Relaxed structures from a DFT study of Ta on Si's site in HfSiO4 (I41/amd)

They can include metastable forms and reference structures, such as a clean host or a free molecule. Learned potentials proposed many of the starting structures, and made any amorphous part.

A periodic cell (Hf16O64Si15Ta, charge -5), relaxed in r2SCAN with forces of up to 0.13 eV/Å left:
96
Lattice="6.5812 -6.5812 5.9708 6.5812 6.5812 5.9708 -6.5812 -6.5812 5.9708" pbc="T T T"
O -1.25 -1.661 2.649
O 1.185 -1.707 2.663
Si -0.042 -1.682 3.723
Hf 3.219 1.581 3.769
O 3.21 -2.919 4.124
O 3.279 -0.499 4.138
O -0.082 -2.9 4.794
O -0.081 -0.484 4.814
Hf 0.04 -5.026 5.162
Si 3.19 -1.719 5.207
O 1.936 -5.168 5.442
O 4.402 -4.948 5.459
O -2.124 -4.966 5.623
O -4.539 -4.923 5.632
O 4.462 1.595 5.635
O 2.05 1.609 5.738
O 1.975 -1.661 6.266
O 4.389 -1.696 6.296
Si -3.317 -5 6.711
Hf 6.425 -2.002 6.659
Hf -0.094 -1.716 6.69
Hf 6.564 4.923 6.665
Si 3.283 1.629 6.758
O 6.779 -6.29 6.96
Si 4.309 -4.74 7.077
O -0.011 -3.789 7.095
O 6.519 0.376 7.064
O 6.465 2.822 7.066
O -0.058 -6.228 7.156
O -3.326 -6.248 7.752
O 3.521 -6.108 7.849
O -3.306 -3.814 7.818
O 3.211 -3.713 7.82
O 3.271 0.401 7.815
O 3.291 2.865 7.803
Ta 6.567 -4.551 7.946
Si 6.479 1.595 8.13
Hf -3.334 -8.319 8.208
Hf 3.276 -8.148 8.186
Si -0.019 -4.989 8.188
Hf 3.294 -1.69 8.226
O 7.481 -2.765 8.278
O -1.276 -1.81 8.54
O -1.261 -8.312 8.574
O 1.197 -8.259 8.581
O 1.18 -1.724 8.585
O 5.35 -1.536 8.656
O 8.07 -0.82 9.231
O 5.275 1.587 9.231
O 7.683 1.78 9.174
O -1.245 -4.977 9.259
O 1.194 -4.998 9.267
O 7.851 -5.131 9.484
O 5.305 -4.847 9.471
Si -0.039 -8.278 9.639
Si -0.069 -1.779 9.623
Si 6.709 -1.642 9.615
Hf 3.255 -4.965 9.734
Hf 3.254 1.636 9.717
Hf 9.695 1.494 9.785
O 3.222 -9.456 10.102
O 3.201 -7.038 10.135
O 3.254 -2.882 10.118
O 3.205 -0.451 10.145
O 10.265 -0.499 10.129
O 9.782 -2.903 10.159
O -0.047 -9.516 10.687
O -0.083 -7.043 10.663
O -0.037 -2.976 10.715
O -0.044 -0.566 10.679
O 6.67 -2.85 10.775
O 6.312 -0.499 10.843
Hf -0.082 -11.651 11.109
Si 3.204 -8.264 11.207
Hf -0.045 -5.041 11.179
Hf 6.575 -4.966 11.159
Si 3.255 -1.682 11.197
Si 9.894 -1.641 11.189
O 2.027 -4.98 11.613
O 4.458 -4.983 11.668
O 4.439 -8.275 12.235
O 1.985 -8.276 12.274
O 2.039 -1.748 12.257
O 4.45 -1.743 12.282
O 11.071 -1.736 12.303
O 8.662 -1.556 12.253
Hf 6.542 -1.667 12.603
Si 3.233 -5 12.718
O 6.541 -6.215 13.088
O 6.567 -3.754 13.063
O 3.234 -6.233 13.751
O 3.202 -3.764 13.752
Si 6.528 -4.976 14.14
Hf 3.049 -8.298 14.24
O 5.295 -4.955 15.164
O 7.783 -4.975 15.185

A periodic cell (Hf16O64Si15Ta, charge -5, atomic moments summing to 1.4 μB), relaxed in r2SCAN with forces of up to 0.43 eV/Å left:
96
Lattice="6.5812 -6.5812 5.9708 6.5812 6.5812 5.9708 -6.5812 -6.5812 5.9708" pbc="T T T"
O -1.252 -1.66 2.647
O 1.18 -1.702 2.658
Si -0.043 -1.68 3.724
Hf 3.206 1.576 3.756
O 3.215 -2.929 4.122
O 3.288 -0.505 4.137
O -0.08 -2.898 4.795
O -0.095 -0.482 4.815
Hf 0.03 -5.025 5.164
Si 3.205 -1.729 5.204
O 1.942 -5.168 5.453
O 4.393 -4.99 5.463
O -4.509 -4.968 5.559
O -2.121 -4.954 5.635
O 4.466 1.594 5.628
O 2.052 1.621 5.724
O 1.99 -1.665 6.266
O 4.411 -1.723 6.284
Hf 6.468 -1.988 6.64
Si -3.342 -4.988 6.704
Hf -0.086 -1.712 6.69
Si 3.283 1.628 6.746
Hf 6.56 4.912 6.656
O 6.79 -6.282 6.95
Si 4.277 -4.812 7.08
O -0.002 -3.782 7.103
O 6.529 0.379 7.06
O 6.465 2.82 7.061
O -0.047 -6.22 7.15
O -3.333 -6.234 7.754
O -3.315 -3.796 7.811
O 3.249 -3.719 7.813
O 3.274 0.396 7.798
O 3.292 2.862 7.797
O 3.497 -6.129 7.864
Ta 6.556 -4.605 7.92
Si 6.484 1.593 8.129
Hf -3.339 -8.31 8.207
Hf 3.271 -8.176 8.194
Si -0.009 -4.985 8.19
Hf 3.294 -1.688 8.217
O 7.385 -2.769 8.354
O -1.273 -1.799 8.544
O -1.265 -8.289 8.575
O 1.195 -8.254 8.585
O 1.179 -1.714 8.585
O 5.329 -1.565 8.639
O 8.073 -0.808 9.222
O 5.284 1.585 9.23
O 7.684 1.793 9.172
O -1.239 -4.99 9.26
O 1.202 -4.994 9.275
O 7.833 -5.187 9.465
O 5.31 -4.732 9.531
Si -0.043 -8.269 9.633
Si -0.067 -1.757 9.625
Si 6.713 -1.657 9.597
Hf 3.26 1.625 9.705
Hf 3.283 -4.959 9.762
Hf 9.686 1.484 9.779
O 3.223 -9.455 10.105
O 3.206 -7.041 10.146
O 3.225 -2.882 10.122
O 3.222 -0.459 10.127
O 10.267 -0.51 10.13
O 9.774 -2.911 10.155
O -0.055 -9.517 10.671
O -0.06 -7.063 10.696
O -0.039 -2.955 10.722
O -0.048 -0.54 10.679
O 6.684 -2.83 10.805
O 6.308 -0.5 10.823
Hf -0.073 -11.609 11.092
Si 3.212 -8.267 11.215
Hf -0.047 -5.032 11.173
Hf 6.566 -4.95 11.163
Si 3.251 -1.677 11.193
Si 9.891 -1.652 11.19
O 2.023 -4.978 11.622
O 4.452 -5.008 11.696
O 4.442 -8.276 12.247
O 1.993 -8.278 12.288
O 2.035 -1.732 12.255
O 4.445 -1.736 12.28
O 11.07 -1.738 12.304
O 8.667 -1.555 12.258
Hf 6.541 -1.66 12.598
Si 3.224 -4.999 12.732
O 6.542 -6.215 13.088
O 6.558 -3.745 13.069
O 3.232 -6.229 13.767
O 3.196 -3.753 13.75
Si 6.525 -4.974 14.134
Hf 3.071 -8.289 14.254
O 7.784 -4.969 15.172
O 5.298 -4.95 15.17

A periodic cell (Hf16O64Si15Ta, charge -1), relaxed in r2SCAN with forces of up to 0.12 eV/Å left:
96
Lattice="6.5812 -6.5812 5.9708 6.5812 6.5812 5.9708 -6.5812 -6.5812 5.9708" pbc="T T T"
O -1.225 -1.641 2.641
O 1.191 -1.585 2.63
Si -0.015 -1.643 3.722
Hf 3.337 1.645 3.841
O 3.275 -2.854 4.136
O 3.296 -0.427 4.174
O -0.011 -2.865 4.786
O -0.003 -0.449 4.826
Hf -0.166 -4.938 5.222
Si 3.278 -1.653 5.226
O -4.574 -4.941 5.493
O -2.099 -4.938 5.529
O 4.461 -4.938 5.572
O 2.042 -4.933 5.65
O 4.544 1.641 5.683
O 2.102 1.641 5.779
O 2.068 -1.667 6.303
O 4.504 -1.619 6.283
Hf 6.565 -1.561 6.644
Hf 6.563 4.859 6.647
Si 3.272 -4.939 6.699
Hf -0.015 -1.672 6.685
Si 3.339 1.642 6.795
O 6.363 -6.28 6.909
O 6.372 -3.58 6.909
O -0.039 -6.157 7.123
Si -4.079 -4.944 7.062
O -0.041 -3.719 7.121
O 6.614 0.443 7.105
O 6.607 2.854 7.109
O -3.295 -6.173 7.846
O 3.328 -6.152 7.787
O -3.303 -3.707 7.844
O 3.345 -3.728 7.791
O 3.345 0.403 7.827
O 3.35 2.882 7.827
Ta 6.692 -4.928 8.081
Hf -3.3 -8.201 8.212
Hf 3.286 -8.232 8.208
Si -0.022 -4.937 8.188
Hf 3.288 -1.645 8.209
Si 6.6 1.647 8.194
O -1.232 -8.197 8.591
O 1.211 -8.177 8.577
O -1.231 -1.678 8.589
O 1.212 -1.703 8.581
O 7.775 -1.706 8.605
O 5.358 -1.64 8.606
O 5.368 1.639 9.219
O -1.199 -4.936 9.311
O 1.217 -4.934 9.252
O 7.787 1.646 9.278
O 5.352 -4.98 9.504
Si -0.004 -8.199 9.642
O 7.869 -4.911 9.608
Si -0.005 -1.674 9.643
Hf 3.304 -4.94 9.728
Si 6.565 -1.649 9.691
Hf 9.797 1.644 9.713
Hf 3.347 1.643 9.8
O 3.263 -9.412 10.093
O 3.267 -6.999 10.126
O 3.278 -2.878 10.124
O 9.892 -2.865 10.143
O 3.262 -0.465 10.094
O 9.854 -0.438 10.108
O -0.005 -9.43 10.669
O 0 -6.996 10.744
O -0.004 -2.874 10.747
O -0.005 -0.44 10.668
O 6.55 -2.848 10.787
O 6.575 -0.431 10.761
Hf -0.073 -11.517 10.995
Si 3.276 -8.228 11.191
Hf 0.017 -4.934 11.159
Si 3.277 -1.65 11.192
Si 9.86 -1.641 11.196
Hf 6.584 -4.939 11.266
O 2.057 -4.935 11.598
O 4.484 -4.933 11.697
O 2.05 -8.246 12.258
O 4.487 -8.215 12.268
O 4.485 -1.66 12.272
O 11.083 -1.668 12.258
O 2.048 -1.631 12.256
O 8.645 -1.64 12.267
Si 3.246 -4.937 12.719
Hf 6.563 -1.623 12.654
O 6.562 -6.176 13.101
O 6.562 -3.699 13.098
O 3.214 -6.164 13.777
O 3.212 -3.712 13.78
Si 6.567 -4.937 14.137
Hf 3.281 -8.257 14.182
O 5.321 -4.936 15.188
O 7.777 -4.935 15.199

A periodic cell (Hf16O64Si15Ta, charge -3), relaxed in r2SCAN with forces of up to 0.41 eV/Å left:
96
Lattice="6.5812 -6.5812 5.9708 6.5812 6.5812 5.9708 -6.5812 -6.5812 5.9708" pbc="T T T"
O 1.26 -1.615 2.623
O -1.179 -1.495 2.601
Si 0.096 -0.702 3.372
Hf 3.204 1.581 3.8
O 3.307 -2.889 4.169
O 3.255 -0.461 4.166
O -0.077 -2.935 4.982
O -0.046 -0.481 4.98
Si 3.27 -1.679 5.239
Hf -0.075 -4.847 5.277
O -2.143 -5.046 5.621
O 4.446 -4.981 5.61
O 2.038 -4.976 5.67
O -4.508 -4.866 5.655
O 2.072 1.632 5.661
O 4.505 1.638 5.731
O 2.076 -1.668 6.324
O 4.494 -1.611 6.302
Hf -0.036 -1.766 6.643
Hf 6.587 4.918 6.646
Si 3.266 -4.949 6.728
Hf 6.57 -1.681 6.683
Si -3.332 -4.853 6.835
Si 3.267 1.639 6.771
O 6.566 -6.191 6.905
O 6.341 -3.666 6.939
O 6.567 2.863 7.147
O -0.047 -6.204 7.18
O 6.565 0.429 7.167
O 0.021 -3.782 7.257
O -2.692 -3.533 7.546
O -3.096 -6.21 7.768
O 3.313 -6.155 7.812
O 3.268 -3.728 7.799
O 3.253 0.416 7.83
O 3.268 2.87 7.825
Hf -3.284 -8.218 8.2
Hf 3.355 -8.228 8.217
O 8.557 -4.496 8.229
Hf 3.274 -1.654 8.211
Si 6.556 1.659 8.242
Si -0.062 -5.011 8.279
Ta 6.75 -4.968 8.429
O -1.206 -8.226 8.619
O 1.25 -8.179 8.612
O 1.243 -1.724 8.623
O 7.784 -1.699 8.595
O -1.222 -1.635 8.629
O 5.348 -1.671 8.652
O 1.175 -5.01 9.337
O 5.322 1.64 9.285
O 7.768 1.653 9.316
O -1.251 -5.015 9.392
O 5.233 -4.739 9.514
Si 0.025 -8.207 9.671
Si 0.012 -1.682 9.66
Si 6.59 -1.66 9.705
Hf 9.818 1.617 9.739
Hf 3.225 -4.932 9.766
Hf 3.288 1.642 9.789
O 3.358 -9.415 10.126
O 3.258 -6.994 10.115
O 3.239 -2.877 10.132
O 9.847 -2.913 10.099
O 3.278 -0.453 10.116
O 9.857 -0.468 10.125
O 0.027 -9.437 10.698
O 0.027 -0.46 10.703
O 0.002 -7.022 10.794
O -0.004 -2.895 10.76
O 6.656 -2.89 10.775
O 6.592 -0.458 10.787
Hf -0.033 -11.509 11.185
Si 3.312 -8.199 11.201
Hf -0.048 -4.961 11.24
Si 3.303 -1.659 11.194
Si 9.863 -1.693 11.178
Hf 6.512 -4.97 11.319
O 4.433 -4.965 11.723
O 2.019 -4.939 11.655
O 4.532 -1.731 12.247
O 11.092 -1.71 12.236
O 2.073 -8.278 12.257
O 4.488 -7.992 12.278
O 2.092 -1.655 12.264
O 8.673 -1.667 12.28
Hf 6.601 -1.643 12.671
Si 3.214 -4.952 12.758
O 6.621 -6.177 13.181
O 6.6 -3.706 13.168
O 3.189 -6.162 13.83
O 3.233 -3.722 13.809
Hf 3.325 -8.275 14.152
Si 6.58 -4.952 14.222
O 5.33 -4.945 15.261
O 7.796 -4.926 15.297

A periodic cell (Hf16O64Si15Ta, charge -2, atomic moments summing to 0.8 μB), relaxed in r2SCAN with forces of up to 0.32 eV/Å left:
96
Lattice="6.5812 -6.5812 5.9708 6.5812 6.5812 5.9708 -6.5812 -6.5812 5.9708" pbc="T T T"
O 1.191 -1.604 2.62
O -1.239 -1.672 2.656
Si -0.013 -1.649 3.712
Hf 3.308 1.653 3.807
O 3.285 -2.839 4.144
O 3.288 -0.419 4.15
O 0.011 -2.87 4.78
O 0.017 -0.466 4.825
Hf -0.126 -4.944 5.218
Si 3.282 -1.629 5.224
O -4.484 -5.018 5.435
O -2.036 -4.949 5.492
O 2.078 -4.928 5.642
O 4.505 -4.898 5.607
O 4.535 1.638 5.664
O 2.094 1.654 5.738
O 2.068 -1.657 6.292
O 4.49 -1.54 6.291
Hf 6.565 4.856 6.633
Si 3.295 -4.93 6.707
Hf -0.005 -1.68 6.672
Hf 6.57 -1.528 6.675
Si 3.324 1.65 6.769
O 6.289 -6.344 6.895
Si -4.151 -4.899 7.028
O -0.024 -3.738 7.115
O 6.644 0.475 7.074
O 6.616 2.859 7.103
O -0.022 -6.187 7.152
O 6.079 -3.276 7.381
O 3.308 -6.163 7.775
O -3.384 -6.145 7.83
O -3.323 -3.694 7.816
O 3.32 -3.724 7.805
O 3.311 0.421 7.812
O 3.355 2.883 7.809
Ta 6.647 -4.873 7.997
Hf -3.304 -8.185 8.208
Hf 3.285 -8.239 8.213
Si -0.023 -4.953 8.191
Hf 3.312 -1.629 8.209
Si 6.635 1.658 8.183
O -1.232 -8.262 8.625
O 1.202 -8.267 8.607
O -1.229 -1.708 8.574
O 1.222 -1.738 8.561
O 7.787 -1.604 8.634
O 5.319 -1.36 8.692
O 5.403 1.636 9.199
O -1.219 -4.947 9.29
O 1.207 -4.946 9.261
O 7.825 1.645 9.266
O 5.308 -5.108 9.483
O 7.852 -4.91 9.542
Si 0.004 -1.737 9.615
Si -0.005 -8.285 9.693
Hf 3.315 -4.946 9.729
Si 6.556 -1.593 9.699
Hf 9.845 1.661 9.726
Hf 3.386 1.631 9.768
O 3.267 -9.429 10.101
O 3.234 -7.014 10.123
O 3.319 -2.875 10.127
O 9.87 -2.854 10.124
O 3.221 -0.465 10.088
O 9.891 -0.426 10.124
O 0.022 -0.518 10.647
O 0.001 -7.02 10.724
O -0.01 -2.922 10.725
O 6.508 -2.843 10.743
O 0.004 -9.47 10.801
O 6.639 -0.427 10.822
Hf 0.006 -11.651 11.022
Hf 0.015 -4.961 11.148
Si 3.274 -8.238 11.191
Hf 6.567 -4.952 11.204
Si 3.284 -1.642 11.188
Si 9.859 -1.644 11.196
O 2.063 -4.929 11.601
O 4.485 -4.921 11.691
O 2.061 -8.246 12.275
O 4.495 -8.212 12.254
O 2.056 -1.653 12.25
O 8.645 -1.654 12.272
O 11.077 -1.708 12.253
O 4.488 -1.619 12.279
Si 3.253 -4.925 12.719
Hf 6.568 -1.643 12.669
O 6.564 -6.187 13.086
O 6.559 -3.718 13.066
O 3.239 -6.155 13.775
O 3.225 -3.697 13.779
Si 6.573 -4.945 14.127
Hf 3.276 -8.242 14.181
O 5.328 -4.935 15.179
O 7.799 -4.933 15.17

A periodic cell (Hf16O64Si15Ta, charge -4, atomic moments summing to 0.7 μB), relaxed in r2SCAN with forces of up to 0.34 eV/Å left:
96
Lattice="6.5812 -6.5812 5.9708 6.5812 6.5812 5.9708 -6.5812 -6.5812 5.9708" pbc="T T T"
O -1.25 -1.662 2.647
O 1.177 -1.695 2.652
Si -0.042 -1.686 3.725
Hf 3.224 1.58 3.769
O 3.213 -2.922 4.127
O 3.28 -0.498 4.14
O -0.074 -2.905 4.794
O -0.08 -0.491 4.821
Hf 0.043 -5.029 5.165
Si 3.2 -1.721 5.207
O 1.952 -5.161 5.451
O 4.413 -4.971 5.47
O -2.133 -4.968 5.617
O -4.557 -4.904 5.649
O 4.467 1.595 5.635
O 2.054 1.609 5.73
O 1.993 -1.665 6.278
O 4.409 -1.71 6.288
Hf 6.461 -1.873 6.624
Si -3.32 -4.991 6.713
Hf -0.085 -1.72 6.693
Hf 6.558 4.916 6.669
Si 3.283 1.626 6.755
O 6.735 -6.251 6.957
O -0.052 -6.228 7.147
Si 4.268 -4.803 7.086
O -0.009 -3.789 7.101
O 6.512 0.37 7.062
O 6.469 2.816 7.061
O -3.332 -6.237 7.758
O 3.492 -6.124 7.85
O -3.296 -3.807 7.823
O 3.241 -3.713 7.816
O 3.273 0.397 7.811
O 3.289 2.86 7.805
Ta 6.547 -4.585 7.967
Si 6.48 1.593 8.132
Hf -3.334 -8.312 8.21
Hf 3.271 -8.175 8.188
Si -0.014 -4.993 8.186
O 7.425 -2.813 8.222
Hf 3.276 -1.685 8.222
O -1.274 -1.794 8.547
O -1.261 -8.301 8.584
O 1.197 -8.255 8.587
O 1.177 -1.718 8.59
O 5.349 -1.584 8.619
O 8.054 -0.856 9.178
O 5.277 1.586 9.229
O 7.686 1.763 9.17
O -1.236 -4.993 9.267
O 1.197 -5 9.273
O 7.835 -5.154 9.469
O 5.314 -4.855 9.484
Si -0.037 -8.278 9.639
Si -0.069 -1.757 9.63
Si 6.701 -1.66 9.599
Hf 3.259 1.635 9.716
Hf 3.26 -4.964 9.755
Hf 9.699 1.503 9.776
O 3.222 -9.455 10.106
O 3.214 -7.037 10.135
O 3.247 -2.88 10.12
O 10.242 -0.501 10.126
O 3.208 -0.448 10.141
O 9.778 -2.909 10.151
O -0.041 -9.504 10.709
O -0.062 -7.065 10.706
O -0.04 -2.953 10.726
O -0.047 -0.541 10.687
O 6.672 -2.86 10.763
O 6.316 -0.511 10.82
Hf -0.076 -11.624 11.08
Si 3.215 -8.259 11.207
Hf -0.047 -5.018 11.17
Hf 6.575 -4.975 11.178
Si 3.252 -1.677 11.198
Si 9.889 -1.65 11.187
O 2.025 -4.981 11.62
O 4.456 -4.979 11.674
O 4.441 -8.28 12.246
O 1.99 -8.251 12.272
O 2.03 -1.729 12.257
O 4.447 -1.737 12.284
O 11.07 -1.735 12.301
O 8.66 -1.566 12.252
Hf 6.542 -1.668 12.598
Si 3.233 -4.994 12.726
O 6.544 -6.214 13.092
O 6.569 -3.75 13.064
O 3.246 -6.227 13.76
O 3.199 -3.754 13.754
Si 6.532 -4.972 14.138
Hf 3.09 -8.291 14.241
O 7.779 -4.969 15.195
O 5.305 -4.944 15.175

A periodic cell (Hf42O168Si41Ta, charge +1), relaxed in r2SCAN:
252
Lattice="-13.1625 0 5.9708 -6.5812 -13.1625 0 3.2906 3.2906 14.927" pbc="T T T"
O -4.511 -8.205 0.32
Si -3.288 -4.935 0.744
O -6.585 -12.861 1.013
O -6.584 -10.172 1.009
O -9.856 -12.731 1.833
O -3.292 -6.152 1.824
O -3.285 -3.719 1.825
Ta -6.584 -11.515 2.238
Si -6.579 -4.903 2.244
Hf -3.29 -1.647 2.241
O -7.796 -8.243 2.646
O -5.368 -8.241 2.645
O -1.212 -1.629 2.647
O -5.36 -1.633 2.656
O -11.987 -11.517 3.325
O -7.795 -4.928 3.321
O -5.363 -4.926 3.319
O -7.926 -11.518 3.467
Si -6.582 -8.228 3.73
Hf -9.87 -4.938 3.731
Hf -3.29 -4.934 3.731
Si -6.578 -1.64 3.735
Hf -9.979 -11.517 3.791
O -9.866 -7.015 4.145
O -3.298 -7.012 4.142
O -9.864 -2.863 4.139
O -3.282 -2.857 4.144
O -9.892 -9.447 4.158
O -3.308 -0.424 4.158
O -13.17 -9.458 4.812
O -6.582 -9.468 4.797
O -13.163 -7.031 4.81
O -6.582 -7.018 4.813
O -6.578 -2.858 4.812
O -6.585 -0.425 4.816
O 0.001 -0.405 4.799
Hf -13.197 -11.523 5.239
Si -9.875 -8.226 5.231
Hf -13.161 -4.977 5.214
Hf -6.582 -4.931 5.222
Si -9.869 -1.648 5.219
Si -3.291 -1.646 5.231
Hf -6.582 -11.518 5.353
O -15.26 -11.519 5.639
O -11.09 -4.943 5.636
O -8.656 -4.937 5.636
O -4.508 -4.933 5.632
O -2.073 -4.932 5.632
O -17.705 -11.518 5.651
O -11.114 -11.516 5.663
O -8.67 -11.515 5.708
O -15.242 -8.238 6.303
O -11.091 -8.227 6.311
O -8.654 -8.235 6.306
O -4.511 -8.236 6.303
O -11.089 -1.666 6.293
O -8.657 -1.638 6.305
O -4.507 -1.647 6.31
O -2.07 -1.635 6.306
Si -16.47 -11.518 6.723
Hf -13.165 -8.241 6.72
Hf -6.584 -8.211 6.724
Si -9.873 -4.938 6.716
Si -3.29 -4.932 6.71
Hf -13.158 -1.755 6.662
Hf -6.581 -1.65 6.72
Si -9.898 -11.514 6.754
O -13.167 -10.308 7.135
O -13.165 -6.179 7.13
O -6.584 -6.152 7.126
O -13.161 -3.762 7.128
O -6.586 -3.721 7.125
O -6.585 0.425 7.136
O -6.581 -10.3 7.158
O 0.002 0.43 7.158
O -16.48 -10.303 7.804
O -9.894 -10.295 7.824
O -9.872 -6.152 7.797
O -3.292 -6.149 7.785
O -9.876 -3.72 7.795
O -3.289 -3.716 7.791
O -9.896 0.43 7.805
O -3.313 0.429 7.822
Si -13.138 -11.523 8.214
Hf -16.452 -8.223 8.208
Hf -9.877 -8.222 8.218
Hf -3.288 -8.223 8.199
Si -13.162 -4.971 8.215
Si -6.585 -4.934 8.206
Hf -9.868 -1.65 8.21
Hf -3.292 -1.642 8.215
Si 0.005 1.646 8.243
O -14.383 -8.238 8.625
O -11.95 -8.234 8.627
O -7.798 -8.225 8.622
O -5.365 -8.225 8.62
O -11.947 -1.631 8.617
O -7.798 -1.643 8.623
O -5.367 -1.645 8.623
O -1.212 -1.644 8.62
O -14.348 -11.519 9.298
O -11.932 -11.517 9.299
O -14.379 -4.948 9.29
O -11.946 -4.948 9.291
O -7.8 -4.934 9.286
O -5.367 -4.934 9.279
O -1.215 1.646 9.305
O 1.23 1.646 9.298
O -18.405 -11.519 9.438
Hf -9.866 -11.512 9.719
Si -13.166 -8.233 9.706
Si -6.581 -8.225 9.701
Hf -9.871 -4.935 9.702
Hf -3.29 -4.921 9.682
Si -13.161 -1.644 9.703
Si -6.582 -1.642 9.704
Si 0.003 -1.645 9.701
Hf -16.351 -11.518 9.763
O -16.438 -9.447 10.126
O -9.867 -9.438 10.126
O -9.872 -7.006 10.116
O -3.294 -7.001 10.096
O -9.877 -2.859 10.115
O -3.289 -2.85 10.107
O -9.852 -0.427 10.128
O -3.284 -0.42 10.121
O -13.162 -9.447 10.788
O -6.58 -9.442 10.782
O -13.167 -7.014 10.783
O -6.582 -7.009 10.781
O -13.161 -2.855 10.784
O -6.584 -2.858 10.781
O -6.579 -0.425 10.784
O 0.005 -0.429 10.781
Si -16.453 -8.224 11.197
Si -9.874 -8.219 11.198
Si -3.297 -8.222 11.157
Hf -13.161 -4.941 11.194
Hf -6.583 -4.93 11.187
Si -9.868 -1.648 11.201
Si -3.287 -1.638 11.194
Hf -6.546 1.644 11.21
Hf 0.008 1.643 11.203
O -15.21 -11.52 11.63
O -11.088 -4.934 11.606
O -8.655 -4.935 11.605
O -4.51 -4.904 11.578
O -2.071 -4.905 11.579
O 2.08 1.614 11.59
O -4.491 1.654 11.616
O -2.062 1.657 11.617
O -17.654 -11.52 11.679
O -4.512 -8.223 12.244
O -15.238 -8.222 12.277
O -11.087 -8.22 12.279
O -8.655 -8.218 12.277
O -11.089 -1.637 12.276
O -8.653 -1.649 12.281
O -4.503 -1.634 12.274
O -2.071 -1.636 12.274
Si -3.29 -4.905 12.648
Hf -13.162 -8.225 12.688
Hf -6.598 -8.223 12.679
Si -9.87 -4.935 12.684
Hf -13.16 -1.661 12.696
Hf -6.578 -1.646 12.688
Hf 0.003 -1.648 12.684
Si -9.842 1.642 12.721
Si -3.274 1.662 12.694
O -13.146 -10.3 13.105
O -6.565 -10.297 13.102
O -13.159 -6.152 13.095
O -6.571 -6.154 13.097
O -13.159 -3.72 13.097
O -6.581 -3.719 13.093
O -6.563 0.429 13.103
O 0.003 0.43 13.097
O -3.292 -6.135 13.692
O -3.289 -3.693 13.743
O -16.421 -10.3 13.786
O -9.86 -10.287 13.772
O -9.868 -6.151 13.765
O -9.87 -3.721 13.765
O -9.839 0.422 13.79
O -3.279 0.445 13.77
Hf -3.298 -8.225 14.05
Hf -9.877 -8.218 14.181
Si -13.159 -4.938 14.176
Si -6.582 -4.934 14.174
Hf -9.864 -1.654 14.186
Hf -3.287 -1.608 14.17
Si -6.565 1.645 14.183
Si 0.005 1.645 14.178
O -14.38 -8.225 14.589
O -11.947 -8.224 14.595
O -7.79 -8.225 14.592
O -5.342 -8.226 14.607
O -7.789 -1.652 14.593
O -11.943 -1.647 14.592
O -5.356 -1.643 14.592
O -1.214 -1.639 14.591
O -14.377 -4.935 15.249
O -5.361 -4.917 15.247
O -11.944 -4.937 15.257
O -7.794 -4.943 15.259
O -7.781 1.643 15.26
O -5.351 1.648 15.263
O 1.225 1.624 15.251
O -1.208 1.656 15.262
Hf -3.291 -4.827 15.612
Si -13.166 -8.226 15.67
Si -6.581 -8.226 15.675
Hf -9.871 -4.937 15.668
Si -6.573 -1.648 15.672
Hf -9.853 1.631 15.674
Hf -3.283 1.661 15.678
O -16.454 -9.449 16.076
O -9.879 -9.437 16.088
O -9.881 -7.008 16.086
O -9.868 -2.873 16.084
O -3.288 -2.821 16.082
O -9.868 -0.444 16.088
O -3.286 -0.403 16.089
O -13.169 -9.443 16.751
O -13.171 -7.01 16.751
O -6.566 -7.013 16.76
O -13.16 -2.861 16.75
O -6.573 -2.865 16.753
O -6.574 -0.433 16.753
Si -9.904 -8.222 17.162
Hf -13.161 -4.933 17.156
Hf -6.584 -4.934 17.166
Si -9.868 -1.66 17.165
Hf -6.569 1.641 17.161
O -11.089 -4.947 17.576
O -8.655 -4.949 17.578
O -8.645 1.613 17.558
O -4.502 1.655 17.582
O -15.245 -8.224 18.214
O -11.113 -8.226 18.246
O -11.085 -1.662 18.245
O -8.652 -1.665 18.244
Hf -13.167 -8.227 18.648
Si -9.863 1.614 18.629
Si -9.874 -4.954 18.654
O -13.178 -6.157 19.07
O -13.158 -3.721 19.064
O -6.593 2.864 19.071
O -9.865 0.399 19.719
O -9.868 2.846 19.669
Si -13.162 -4.935 20.144
O -11.943 -1.651 20.562
